GGA-PBEsol run on LaY3O6 (Cm, #8), +1.6% strain along the [001] axis, no transverse cell relaxation finished: energy relative to the unstrained cell = 2.264 meV/atom, uniaxial stress, positive in tension = 3.478 GPa
r²SCAN run on cubic Laves phase HfNi2 finished: formation energy = -0.47 eV/atom
PBE+D3(BJ) run on GeSiC2 (P-6m2, #187) (remark: without LO-TO splitting) finished: highest zone-center phonon = 920 cm-1
PW91 run on Al4P3As (Amm2, #38), -2.4% equibiaxial strain in (001) finished: volume = 20.9 Å³/atom
HSE run on GeSb2SeTe3, freestanding sheet, +1.2% equibiaxial in-plane strain finished: calculated smallest direct gap = 0.674 eV
GGA-PBEsol run on Hg2ZnSe3 (I-4m2, #119) (remark: doubtful) finished: elastic constant C44 = 24.96 GPa, Poisson's ratio (Hill average) = 0.361, longitudinal speed of sound in a polycrystal = 3.269 km/s, transverse speed of sound in a polycrystal = 1.524 km/s, elastic Debye temperature = 171.0 K
DFT-LDA run on La3Pb (Pm-3m, #221) finished: Poisson's ratio (Hill average) = 0.288, longitudinal speed of sound in a polycrystal = 3.093 km/s, transverse speed of sound in a polycrystal = 1.689 km/s, elastic Debye temperature = 178.7 K
PET-OMAD-S+D3(BJ) (machine-learned potential) run on MgS (P63mc) finished: volume = 21.9 Å³/atom [measured: MgS (Fm-3m): volume 17.61 Å³/atom (diffraction)]
GFN1-xTB (tight binding) run on SnSi5C6 (P3m1), +1.5% uniaxial strain along [11-20] (remark: doubtful) finished: electron effective mass = 0.80 m_e
PET-OMat-S (machine-learned potential) run on PdSnSb2 (R3m, #160) finished: volume = 31.5 Å³/atom
GGA-PBEsol run on Cd2Cu2S3Se (Cm, #8) finished: volume = 21.3 Å³/atom
MACE-MPA-0 (machine-learned potential) run on CuPt-ordered Ga2PAs (remark: without LO-TO splitting) finished: highest zone-center phonon = 335 cm-1
GGA-PBE run on SiC (Pmm2, #25), +3% equibiaxial strain in (100) finished: density of states within about 0.4 eV of the Fermi level = 0.144 states/eV per atom
PET-OMAD-S (machine-learned potential) run on Ga2AlN3 (P3m1) finished: volume = 11.1 Å³/atom
r2SCAN+D4 run on RbO3Cl (R3m) finished: calculated smallest direct gap = 5.641 eV
HSE06@PBE run on MgZn5O6 (R3), +1% biaxial strain in the (0001) plane finished: calculated band gap = 2.83 eV